Li4IrAuIn2 [P-6m2] was studied in PET-MAD-S 1.6 (machine-learned potential), where its V/N equals 18.0 Å3/atom.

AuCuK2Cl6 [I4/mmm] (under biaxial strain of +1% in the (001) plane) was studied in DFT-HSE06, where its calculated minimum vertical band gap equals 1.297 eV, its strain energy Es equals 0.101 meV per atom and its half-trace of the in-plane stress tensor (compression negative) equals 0.352 GPa.

Ta3NaRb2O9 [P-3m1] (lattice fixed to that of K2NaTa3O9) was studied in MACE-MPA-0 (machine-learned potential), where its compression modulus equals 197 GPa.

SnInNi3S2 [R-3m] was studied in PBEsol+DMFT, where its largest paramagnetic-state d-shell local moment at long times equals 0.051 μB, its largest instantaneous d-shell magnetic moment equals 0.982 μB and its quasi-particle mass in units of the bare band mass equals 1.213.

Within r²SCAN+rVV10, TlZnI3 [C2/m] is found to have a median of the optical transition energies of 5.744 eV.

Hf3TiS4Se4 [P-3m1] was studied in r²SCAN+D3(BJ) (remark: doubtful: the gap is so narrow that the bands may be crossed or inverted), where its calculated bandgap energy equals 0.12 eV.

C20H8N2S4 [P21] (at a pressure of 4.5 GPa) was studied in rVV10, where its distance from sulfur to the furthest atom in its first coordination sphere equals 1.744 Å and its (V − V0)/V0 equals -15.31 %.

Within DFT-PBEsol, Bi2CdGa [Fm-3m] (remark: doubtful) is found to have a density of states N(E) averaged over approximately EF ± 0.2 eV of 0.474 states/eV per atom and a ⟨vF⟩ of 9.883 10⁵ m/s.

Mo2NbS4Se2 [P3m1] was studied in r²SCAN+D3(BJ), where its unit cell dimension a equals 3.259 Å, its c equals 19.27 Å, its density equals 5.351 g cm⁻³ and its average distance from each atom to its closest neighbor equals 2.467 Å.

Fe3Mn2 [I4/mmm] was studied in MN15-L, where its magnetic moment per atom equals 2.97 Bohr magnetons per atom.

Within SevenNet-0+D3(BJ) (machine-learned potential), C4H16B5NO11 [P1] is found to have a V/N of 9.3 Å3/atom. Measurements on it find a volume of 9.50 Å³/atom (120 K, diffraction).

Within rVV10, C18H16Cl2N4Pd [P-1] (at a pressure of 1.5 GPa) (remark: doubtful) is found to have an orientationally averaged effective hole mass (harmonic average) of 4.046 mₑ.

Within r²SCAN+rVV10, Bi4SSeTe4 [R3m] is found to have a heat of formation of -0.33 eV per atom.

Al2Cs2Se3S [Pm] was studied in mBEEF (remark: doubtful), where its orientationally averaged effective hole mass (harmonic average) equals 2.617 mₑ.

Ga3Ru2Y2 [C2/m] was studied in GAM, where its heat of formation equals -0.48 eV per atom.

Within DFT-PBEsol, SnGd4PTe2 [P2/m] is found to have a heat of formation of -1.35 eV per atom.

Within PBEsol+DMFT, V3CuO8 [C2/m] (under biaxial strain of -1% in the (010) plane) is found to have a largest paramagnetic-state d-shell local moment at long times of 0.966 μB and a largest instantaneous d-shell magnetic moment of 1.571 μB.

Pd3Zn8 [C2/m] was studied in DFT-r2SCAN (remark: without LO-TO splitting), where its highest optical phonon frequency at Γ equals 203 cm⁻¹.

In2SbAl2P5 [I-4m2] was studied in optB86b-vdW (remark: doubtful: it includes the strain energy of another functional's geometry), where its heat of formation equals -0.17 eV per atom.

Pb4GaTaO8 [Cmmm] was studied in DFT-r2SCAN, where its calculated minimum vertical band gap equals 2.159 eV.

YAlGeO5 [Pbam] (+4.5% biaxial strain in the (010) plane, other dimensions held) was studied in DFT-PBEsol, where its strain energy Es equals 50.12 meV per atom and its half-trace of the in-plane stress tensor (compression negative) equals 15.13 GPa.

A sheet of Hf3TeSeS4 was studied in DFT (LDA), where its CBM depth below vacuum equals 5.27 eV.

Within DFT-HSE06, Ag2Rb2Cs2PAs [Pm] is found to have a calculated minimum vertical band gap of 1.729 eV.

Within DFT-r2SCAN, K2RbFrCl4 [P2/m] (lattice fixed to that of CsRbK2Cl4) is found to have a lowest photon energy hν with α ≥ 10 μm⁻¹ of 6.356 eV, a reflectivity R(λ = 589 nm) of 5.472 %, a 589 nm refractive index of 1.611, an Im(ñ) at 589 nm of 0.000, a 193 nm refractive index of 1.970 and an Im(ñ) at 193 nm of 0.171.